1. AuCa2CuP2 [P-6m2, #187]: HSE06 wavenumber of the lowest-lying optical phonon at the Brillouin zone centre (negative if imaginary) 77.78 cm^-1
2. CH4 [I-43m, #217], at 2 GPa: HSE06+BSE lowest direct exciton binding energy 1.596 eV, E_opt (first bright exciton) 8.285 eV, BSE refractive index at 589 nm 1.617
3. IrRu3Sc2 [R-3m, #166]: SevenNet-l3i5 (machine-learned potential) V/N 16.6 Å³ per atom
4. BCl2CsO3Zn2 [R32, #155]: rSCAN CBM effective mass 0.48 m0
5. Ge2NbSb2Zr [P4mm, #99]: r2SCAN DOS within ~0.2 eV of E_F 0.269 states/eV per atom, ħω_p (directional average) 3.150 eV, Drude plasma frequency for light polarized in the basal plane 3.676 eV, ħω_p,c 1.655 eV, direction-averaged ρλ 26.50 10⁻¹⁶ Ω m², resistivity–mean free path product in the basal plane 19.75 10⁻¹⁶ Ω m²
6. AgCa2IO6 [R3, #146], +4.5% uniaxial strain along [1-100]: HSE06 computed direct gap E_g,dir 2.868 eV
7. S2Sn [Pnnm, #58]: r2SCANh computed band gap 0.62 eV; vs experiment: S2Sn (P-3m1): band gap = 2.29 eV (300 K, piezoreflectance)
8. SSe7V2W2 [P3m1, #156], on the lattice of W2Mo2SSe7: LDA net magnetization 0.13 μB per atom
9. NbOs3 [Pm-3m, #221]: r2SCAN mass per unit volume 18.49 g cm⁻³, mean NN distance 2.762 angstrom, lattice parameter a 3.906 angstrom, Os-site bond length averaged over the 12 nearest neighbours 2.762 angstrom
10. Ag3CoLa2Si4 [C222, #21]: r2SCAN (remark: not the ground state) DOS within ~0.4 eV of E_F 0.335 states/eV per atom, spin polarization near the Fermi level -17.30 %, frequency of the highest optical mode at Γ in the computed cell 395.3 cm^-1, largest on-site spin moment 1.670 μB, alloy formation enthalpy from the I4/mmm parent compounds LaAg2Si2 and LaCo2Si2 39.35 meV atom⁻¹
11. TiNbP2 [P-3m1]: SOGGA formation enthalpy -1.12 eV per atom
12. Mo6W [R-3m, #166]: PBEsol (remark: without LO-TO splitting) top zone-centre optical mode 233 cm^-1